Computed values

When rhombohedral Al2MgS2Se2 in R-3m (-1.6% biaxial strain in the (0001) plane) is calculated with LDA, the volume per atom is 21.3 Å³/atom.
We ran GFN1-xTB (tight binding) on orthorhombic ruthenium cobalt silicide (RuCo4Si10) in Immm (+1.5% biaxial strain in the (001) plane) and found that its volume per atom is 14.4 Å³/atom.
When trigonal Cd3S2Se in P3m1 is calculated with PW91, the volume per atom is 27.3 Å³/atom.
We ran PBEsol on rock-salt CsF in Fm-3m (+3% biaxial strain in the (001) plane) and found that its volume per atom is 27.4 Å³/atom. Measurements on unstrained CsF (Fm-3m) find a volume of 27.11 Å³/atom (diffraction).
When tetragonal hafnium tungsten oxide (HfWO5) in I4mm (at 12 GPa) is calculated with PBEsol, the volume per atom is 16.6 Å³/atom.
We ran MS2 on rock-salt BrRb and found that its volume per atom is 41.8 Å³/atom. In experiments on BrRb (Fm-3m), the volume is 40.65 Å³/atom (diffraction).
When Fe7Co in P2/m (+0.8% biaxial strain in the (100) plane) is calculated with PBE, the volume per atom is 11.6 Å³/atom.
We ran LAK on Li2O in Fm-3m (+2% biaxial strain in the (111) plane) and found that its volume per atom is 8.1 Å³/atom. In experiments on unstrained Li2O (Fm-3m), the volume is 8.22 Å³/atom (diffraction).